| compound | space group | system | theory | result | lab value |
|---|---|---|---|---|---|
| NdMnO4 | I41/amd | - | r2SCAN, with faces that a learned potential relaxed and DFT didn't | 5 nm particle formation energy from slabs optimized with a machine learning potential rather than DFT -2.496 eV per atom | - |
| Cr2MoO6 | P42/mnm | - | DFT (r2SCAN) | K0 226 GPa | - |
| olivine Mg2GeO4 | - | - | DD-RSH-CAM with spin-orbit coupling | theoretical band gap 7.62 eV | Mg2GeO4 (spinel, Fd-3m): optical gap = 5.1 eV (film, spectroscopic ellipsometry) |
| KMg2Au3(120) slab | Cmcm | - | DFT (r2SCAN) | surface energy per unit area 0.65 J m⁻² | - |
| MgSnAsP | I212121 | Zn interstitial defect | the study of a defect in HSE06 (with r2SCAN+rVV10's lattice and size correction) | donor ionisation energy EC − ED calculated with HSE06 0.14 eV; HSE06 trap depth of the deepest defect level, relative to the nearest band edge 0.62 eV | - |
| Ca2Pd9As3 | C2/c | O interstitial defect | DFT (r2SCAN) | binding energy of a single interstitial O atom 1.48 eV; relaxation volume Ω_rel of an interstitial oxygen atom 9.3 Å^3; change in total cell magnetisation on addition of one oxygen atom 0.00 μB | - |
| CdSiSb2 | I-42d | - | HSE06+D3 | E_form 0.08 eV per atom | - |
| Y4RhAg | F-43m | - | r2SCAN+rVV10 | K0 64 GPa | - |
| Pr3SbO7 | Cmcm | - | DFT (r2SCAN) | volumetric mass density 6.73 g/cm³; energy relative to competing phases -69 meV atom⁻¹ | - |
| Sc2PtSi3 | P21/m | - | DFT (r2SCAN) | cell volume per atom 16.2 A^3/atom | - |
| CuGeAsSe | R3m | - | DFT (r2SCAN) | shear modulus 32 GPa; E 82 GPa | - |
| Hf5ZrC6 | C2/m | neutral C-site vacancy | DFT (r2SCAN) | vacancy-induced change in total magnetic moment 0.00 μB | - |
| Mn5Ge | Cmmm | - | r2SCAN+rVV10 | specific surface energy of the easiest face in its most favourable termination 1.47 J m⁻²; Φ (lowest-energy face, lowest-energy termination) 4.23 eV | - |
| Y31RhAg32 | Im-3m | - | DFT (LDA) | K0 84 GPa | - |
| Cu | Pm-3m | ISPIN = 1 | DFT (r2SCAN) | cell volume per atom 11.7 A^3/atom | Cu (Fm-3m): volume = 11.60 Å³/atom (diffraction) |
| La10Te19 | P42/n | - | r2SCAN+rVV10 | volumetric mass density 6.70 g/cm³; energy relative to competing phases -8 meV atom⁻¹; E_coh per atom 4.79 eV per atom | - |